{"formula": "InAl₃Sb₂As₂", "sg": "Amm2", "xc": "HSE06", "bulk modulus [GPa]": 60}
{"formula": "BAl₃P₃As", "sg": "Pm", "xc": "PBEsol", "bulk modulus [GPa]": 92}
{"formula": "Lu3Al", "sg": "Pm-3m", "xc": "PET-OMAD-S (machine-learned potential)", "bulk modulus [GPa]": 69}
{"formula": "La₂YF₃Br₆", "sg": "C2/m", "xc": "rVV10", "bulk modulus [GPa]": 23}
{"formula": "Mn₂FeMoO₆ (manganese iron molybdenum oxide)", "sg": "R3", "xc": "PBEsol", "remark": "doubtful", "bulk modulus [GPa]": 160}
{"formula": "LiGaC", "sg": "F-43m", "xc": "PET-OMat-S (machine-learned potential)", "bulk modulus [GPa]": 117}
{"formula": "intermetallic Ag₆CuNiIn₄", "sg": "Cm", "xc": "PBEsol", "bulk modulus [GPa]": 102}
{"formula": "intermetallic Hf₄AlPb", "sg": "I422", "xc": "PBEsol", "bulk modulus [GPa]": 119}
{"formula": "β-CsSiH₃", "xc": "PBEsol", "bulk modulus [GPa]": 11}
{"formula": "CaMg₂Se₃ (calcium magnesium selenide)", "sg": "Immm", "xc": "PET-OMAD-S (machine-learned potential)", "bulk modulus [GPa]": 59}
{"formula": "intermetallic W₄Cr", "sg": "I4/m", "xc": "PBEsol", "bulk modulus [GPa]": 311}
{"formula": "MnFe2", "sg": "Cmcm", "xc": "PBEsol", "bulk modulus [GPa]": 323}
{"formula": "monoclinic HfO2", "sg": "P21/c", "xc": "PET-OMAD-S (machine-learned potential)", "bulk modulus [GPa]": 195, "expt.": "bulk modulus = 195 GPa (X-ray diffraction under pressure)"}
{"formula": "AcLuSe₃ (actinium lutetium selenide)", "sg": "Cmcm", "xc": "HISS", "bulk modulus [GPa]": 67}
{"formula": "Nb₆CN₅", "sg": "P6̄m2", "xc": "PET-OMat-S (machine-learned potential)", "bulk modulus [GPa]": 305}
{"formula": "CdZn₄Se₄Te", "sg": "Imm2", "xc": "PBEsol", "bulk modulus [GPa]": 59}
{"formula": "ScOF", "sg": "Pnma", "xc": "PBEsol", "bulk modulus [GPa]": 141}
{"formula": "SnMoO₄ (tin molybdenum oxide)", "sg": "I4₁md", "xc": "PBEsol", "remark": "not the ground state", "bulk modulus [GPa]": 217}
{"formula": "NaTlCdSe₂ (sodium thallium cadmium selenide)", "sg": "C2/m", "xc": "r2SCAN", "bulk modulus [GPa]": 25}
{"formula": "In₂Ga₅Sb₄As₃", "sg": "Cm", "xc": "PET-OMAD-S (machine-learned potential)", "bulk modulus [GPa]": 51}
{"formula": "Sn₂Si₃Ge₃", "sg": "Pm", "xc": "PBEsol", "bulk modulus [GPa]": 67}
{"formula": "Ag₂CaSnSe₄ (silver calcium tin selenide)", "sg": "I4̄2m", "xc": "SevenNet-l3i5 (machine-learned potential)", "bulk modulus [GPa]": 35}
{"formula": "SrLa₂S₂F₄", "sg": "I4/mmm", "xc": "PBEsol", "bulk modulus [GPa]": 93}
{"formula": "Cd₆S₃Se₂Te", "sg": "C2/m", "xc": "PET-MAD-S 1.6 (machine-learned potential)", "bulk modulus [GPa]": 67}